DFT results

| Formula | Space group | Theory | Atomic volume [A^3/atom] | observed |
|---|---|---|---|---|
| Li3PaO4 | I4/mmm | r2SCAN | 10.7 | - |
| Hg3MnTe2Cl4 | C2/m | r2SCAN+rVV10 | 27.9 | - |
| LaN | Fm-3m | r2SCAN+rVV10 | 18.5 | - |
| Mg2In6Bi | P-31m | PBE | 26.8 | - |
| WOs3 | P63/mmc | r2SCAN | 14.4 | - |
| magnesium indium telluride | I-4 | r2SCANh | 36.0 | - |
| Ba7In2Se6F8 | C2/m | r2SCAN | 24.3 | volume = 23.82 Å³/atom (153 K, diffraction) |
| Na2PdC2 | Fddd | r2SCAN+rVV10 | 17.8 | - |
| Ti2Ni2InSb | R3m | r2SCAN | 17.2 | - |
| RbGaSnTe4 | Ama2 | r2SCAN+rVV10 | 38.8 | - |
| K2Nb3Tc3Se6 | P-6 | r2SCAN | 23.7 | - |
| Ca5Y4Te11 | R-3m | r2SCAN+rVV10 | 33.3 | - |
| Sr3OsO6 | P21/c | PBE | 15.0 | - |
| PrMg3 | Fm-3m | r2SCAN+rVV10 | 25.4 | volume = 25.48 Å³/atom (diffraction) |
| K2PtBi2 | P21/c | r2SCAN+rVV10 | 30.0 | - |
| KFeZnP2 | Cccm | r2SCAN | 20.7 | - |
| CoPtS2Br2 | R-3m | r2SCAN+rVV10 | 21.7 | - |
| LiZr3N4 | R-3m | r2SCAN | 12.4 | - |
| tetragonal BaZn2As2 | - | PBE | 23.5 | BaZn2As2 (Pnma): volume = 23.19 Å³/atom (diffraction) |
| Si16Sb8As30Te9 | P-3 | r2SCAN+rVV10 | 26.7 | - |
| RbTaTeO6 | Imma | r2SCAN | 15.1 | - |
| NaMn2AlO6 | R3 | r2SCAN | 9.4 | - |
| KCoO2 | P4/nmm | HSE06 | 14.4 | volume = 14.36 Å³/atom (diffraction) |
| Na2PdO2 | Immm | PBE | 13.4 | - |